First-principles data

Q: What does DFT (r2SCAN) give for CaRu2O4 [P21/c] (no spin)?
A: The volume is 10.7 Å³/atom.

As measured, CuFeO2 (delafossite, R-3m) has a density of 5.41 g/cm³ (natural mineral).
Q: What does r²SCAN+U give for 2H-copper(I) ferrite?
A: The density is 5.50 g/cm³ and the energy above competing phases is 12 meV/atom.

Q: What does DFT (r2SCAN) give for Li8O(SO4)3 [Fm-3c, #226]?
A: The energy of formation is -1.90 eV/atom.

Q: What does DFT (r2SCAN) give for Sc2CrMoN5 [P2/m]?
A: The calculated band gap is 0.00 eV.

Task: estimate the DFT (r2SCAN) result for ScGeNbO6 [P-1, #2].
Answer: volume 10.8 Å³/atom

Q: What does r²SCAN+rVV10 give for Sc3TiMnP5 [P63mc, #186]?
A: The density is 3.78 g/cm³, the cohesive energy is 5.22 eV/atom and the states at Fermi level is 0.521 per eV per atom.

Q: What does r²SCAN+U give for MnRhZrO5 [P21/c, #14]?
A: The calculated band gap is 0.90 eV.

Q: What does r²SCAN+U+rVV10 give for Co2ClF3 [P42/m, #84]?
A: The largest atomic moment is 2.63 μB, the magnetisation is 0.00 T and the lead of parallel spins over the best other order is -17 meV per magnetic atom.

Task: estimate the DFT (r2SCAN) result for trimagnesium dinitride (Mg3N2) [C2/m, #12].
Answer: net moment 0.00 μB/atom

Q: What does DFT (r2SCAN) give for SmCoSi [P4/nmm, #129] (remark: 4f moments left out)?
A: The net moment is 0.00 μB/atom.

Task: estimate the r²SCAN, harmonic result for LiBeP [P63/mmc, #194].
Answer: lowest optical phonon at Γ (negative if imaginary) by r2SCAN 113 cm⁻¹, highest phonon at Γ without the LO shift by r2SCAN 697 cm⁻¹, lowest phonon among the waves that double the cell (negative if imaginary) by r2SCAN 74 cm⁻¹, most imaginary phonon (negative, or 0 if there is none) by r2SCAN 0 cm⁻¹, top of the phonon spectrum by r2SCAN 745 cm⁻¹ and mean phonon frequency by r2SCAN 339 cm⁻¹

Q: What does r²SCAN+rVV10 give for a (102)-oriented surface of AgCuI2 [I-42d, #122]?
A: The surface energy is 0.20 J/m2.

Q: What does r²SCAN+DMFT at 600 K with a fixed double counting, paramagnetic give for Fe4GeSi4 [P4mm] (double counting: fixed, bands: r2scan, kelvin: 600)?
A: The paramagnet's gap by DMFT is 0.0 eV, the mass enhancement by DMFT is 1.32, the electronic heat capacity coefficient γ by DMFT, per formula unit is 4.3 mJ/(mol K²), the paramagnet's largest lasting local moment along one axis by DMFT is 0.20 μB and the largest instantaneous local moment along one axis by DMFT is 1.58 μB.

Task: estimate the derived from diffusion Monte Carlo on cohesion (with LDA's fixed nodes) and from the RPA on formation and cohesion (on r²SCAN's orbitals) result for carbon dioxide-I.
Answer: shortfall of the RPA's cohesive energy 0.35 eV per atom

Q: What does r²SCAN+U give for NiInO3 [Ibca]?
A: The density is 6.49 g/cm³ and the energy above competing phases is 113 meV/atom.

Experimentally, Cs2O (R-3m) has a volume of 33.10 Å³/atom (diffraction).
Q: What does DFT (r2SCAN) give for cesium monoxide (Cs2O) [Fm-3m, #225]?
A: The volume is 30.9 Å³/atom.